With DFT-PBEsol, we obtain for RhCu (Pmmn) a mass density of 10.94 g/cm3, a mean nearest-neighbour distance of 2.564 Å, a cell length a of 2.650 Å, a lattice constant b of 3.669 Å, a cell length c of 5.195 Å and a mean distance between the rhodium site and the 12 closest atoms of 2.619 Å.
With DFT-PBEsol, we obtain for CdZnTe$_{2}$ (P$\bar{4}$m2, No. 115) a mass density of 5.793 g/cm3, a mean nearest-neighbour distance of 2.703 Å, a cell length a of 4.430 Å, a cell length c of 12.65 Å and a mean distance between the tellurium site and the 4 closest atoms of 2.723 Å.
With DFT-PBEsol, we obtain for ZnO (F-43m) (-2.4% uniaxial strain along [110]) a mass density of 5.775 g/cm3, a mean nearest-neighbour distance of 1.967 Å, a shortest bond length from Zn to its first coordination sphere of 1.967 Å, a longest Zn bond length in the first coordination shell of 1.967 Å and an average lateral strain of 0.879 %. Experiment gives unstrained ZnO (wurtzite, P63mc) a density of 5.67 g/cm³ (300 K).
With DFT-PBEsol, we obtain for YScN$_{2}$ (P$\bar{4}$m2, No. 115) a mass density of 4.223 g/cm3, a mean nearest-neighbour distance of 2.149 Å, a cell length a of 3.578 Å, a cell length c of 4.971 Å and a mean distance between the scandium site and the 4 closest atoms of 2.118 Å.
Calculations on WSi (P-6m2) with DFT-PBEsol yield a mass density of 11.99 g/cm3, a mean nearest-neighbour distance of 2.510 Å, a cell length a of 3.109 Å, a cell length c of 3.508 Å and a mean distance between the silicon site and the 6 closest atoms of 2.510 Å.
Calculations on Na$_{3}$LiO$_{2}$ (Pn$\bar{3}$m, No. 224) with DFT-PBEsol yield a mass density of 2.328 g/cm3, a mean nearest-neighbour distance of 2.321 Å, a cell length a of 5.360 Å, a mean Li–neighbor distance (4 nearest neighbors) of 2.321 Å and a mean Na–neighbor distance (4 nearest neighbors) of 2.321 Å.
Calculations on distrontium silicide (Pnma, No. 62) with DFT-PBEsol yield a mass density of 3.506 g/cm3, a mean nearest-neighbour distance of 3.167 Å, a cell length a of 7.972 Å, a lattice constant b of 5.093 Å, a cell length c of 9.487 Å and a mean distance between the silicon site and the 9 closest atoms of 3.362 Å. In experiments on Sr2Si (Pnma), a = 8.11, b = 5.15, c = 9.54 Å (diffraction, on the paper's own axes).
With DFT-PBEsol, we obtain for AuSn$_{3}$ (Pm$\bar{3}$m, No. 221) a mass density of 9.708 g/cm3, a mean nearest-neighbour distance of 3.222 Å, a cell length a of 4.557 Å and a mean distance between the tin site and the 12 closest atoms of 3.222 Å.
With DFT-r2SCAN, we obtain for titanium(II) fluoride (Fm$\bar{3}$m, No. 225) a mass density of 4.191 g/cm3, a mean nearest-neighbour distance of 2.227 Å, a cell length a of 5.144 Å and a mean distance between the fluorine site and the 10 closest atoms of 2.434 Å. Experimentally, it has a = 5.155 Å (diffraction). Experimentally, TiF2 (phase not stated) has a density of 3.79 g/cm³ (powder, 298 K).
With DFT-PBEsol, we obtain for NaAg$_{2}$ (Fd$\bar{3}$m, No. 227) (+1.5% isotropic strain within the (001) plane) a mass density of 6.460 g/cm3, a mean nearest-neighbour distance of 2.925 Å, a shortest bond length from Na to its first coordination sphere of 3.223 Å, a longest Na bond length in the first coordination shell of 3.417 Å and a strain perpendicular to the (001) plane of -1.543 %.
Calculations on IrF3 (R-3c) with DFT-PBEsol yield a mass density of 8.539 g/cm3, a mean nearest-neighbour distance of 2.011 Å, a cell length a of 4.939 Å, a cell length c of 13.77 Å and a mean distance between the iridium site and the 6 closest atoms of 2.011 Å. When it is measured, a = 4.93, c = 13.83 Å (diffraction).
With DFT-r2SCAN, we obtain for CSi$_{3}$ (R3m, No. 160) a mass density of 2.733 g/cm3, a mean nearest-neighbour distance of 2.021 Å, a cell length a of 3.391 Å, a cell length c of 17.63 Å and a mean distance between the carbon site and the 4 closest atoms of 2.004 Å.
Calculations on hcp hafnium metal with DFT-PBEsol yield a mass density of 13.77 g/cm3, a mean nearest-neighbour distance of 3.089 Å, a cell length a of 3.157 Å, a cell length c of 4.987 Å and a mean distance between the hafnium site and the 12 closest atoms of 3.123 Å. Measurements on Hf (P63/mmc) find a density of 13.3 g/cm³ (α) and a = 3.2, c = 5.06 Å (hexagonal).
Calculations on Li2AuGa (F-43m) with DFT-PBEsol yield a mass density of 8.063 g/cm3, a mean nearest-neighbour distance of 2.657 Å, a cell length a of 6.137 Å and a mean distance between the gold site and the 8 closest atoms of 2.657 Å. When it is measured, a = 6.188 Å.
Calculations on Hf$_{3}$TaB$_{8}$ (P6/mmm, No. 191) with DFT-PBEsol yield a mass density of 11.65 g/cm3, a mean nearest-neighbour distance of 2.019 Å, a cell length a of 6.225 Å, a cell length c of 3.409 Å, a mean Hf–neighbor distance (12 nearest neighbors) of 2.479 Å and a mean Ta–neighbor distance (12 nearest neighbors) of 2.469 Å.
With DFT-PBEsol, we obtain for LaAg (Pm$\bar{3}$m, No. 221) a mass density of 7.748 g/cm3, a mean nearest-neighbour distance of 3.251 Å, a cell length a of 3.754 Å and a mean distance between the lanthanum site and the 8 closest atoms of 3.251 Å. When it is measured, a = 3.76 Å (diffraction).
With DFT-PBEsol, we obtain for Ti$_{3}$CN$_{2}$ (I4/mmm, No. 139) a mass density of 5.359 g/cm3, a mean nearest-neighbour distance of 2.105 Å, a cell length a of 2.988 Å, a cell length c of 12.74 Å and a mean distance between the titanium site and the 6 closest atoms of 2.117 Å.
With DFT-PBEsol, we obtain for Li$_{2}$PtIn (F$\bar{4}$3m, No. 216) a mass density of 8.644 g/cm3, a mean nearest-neighbour distance of 2.723 Å, a cell length a of 6.290 Å and a mean distance between the platinum site and the 8 closest atoms of 2.723 Å.
With DFT-PBEsol, we obtain for IrRhCu$_{2}$ (P3m1, No. 156) a mass density of 13.67 g/cm3, a mean nearest-neighbour distance of 2.568 Å, a cell length a of 2.647 Å, a cell length c of 8.449 Å and a first-shell ⟨d⟩ at the Cu site of 2.589 Å.
Calculations on rocksalt magnesium sulphide (Fm$\bar{3}$m, No. 225) with DFT-PBEsol yield a mass density of 2.692 g/cm3, a mean nearest-neighbour distance of 2.590 Å, a cell length a of 5.181 Å and a mean distance between the sulfur site and the 6 closest atoms of 2.590 Å. When it is measured, the density is 2.68 g/cm³ (pycnometry) and a = 5.2 Å (298 K, X-ray powder diffraction).
Calculations on rock-salt TiC (Fm-3m) with DFT-PBEsol yield a mass density of 5.026 g/cm3, a mean nearest-neighbour distance of 2.147 Å, a cell length a of 4.293 Å and a mean Ti–neighbor distance (6 nearest neighbors) of 2.147 Å. When it is measured, the density is 4.93 g/cm³ (cubic, 293 K) and a = 4.328 Å (B1 (NaCl), MC_x).
With DFT-PBEsol, we obtain for KTaS3 (Pm-3m) a mass density of 4.718 g/cm3, a mean nearest-neighbour distance of 2.604 Å, a cell length a of 4.810 Å and a mean distance between the sulfur site and the 2 closest atoms of 2.405 Å.
Calculations on zincblende boron monoarsenide ([001] axis strained uniaxially by +1.6%) with DFT-PBEsol yield a mass density of 5.201 g/cm3, a mean nearest-neighbour distance of 2.072 Å, a shortest bond length from As to its first coordination sphere of 2.072 Å, a longest As bond length in the first coordination shell of 2.072 Å and an average lateral strain of -0.310 %. When unstrained BAs (zincblende, F-43m) is measured, the density is 5.22 g/cm³ (300 K).
With DFT-PBEsol, we obtain for carborundum (P3m1, No. 156) a mass density of 3.096 g/cm3, a mean nearest-neighbour distance of 1.797 Å, a cell length a of 3.083 Å, a cell length c of 7.836 Å and a mean distance between the carbon site and the 4 closest atoms of 1.847 Å. In the lab, SiC (phase not stated) shows a density of 3.21 g/cm³ (pore-free).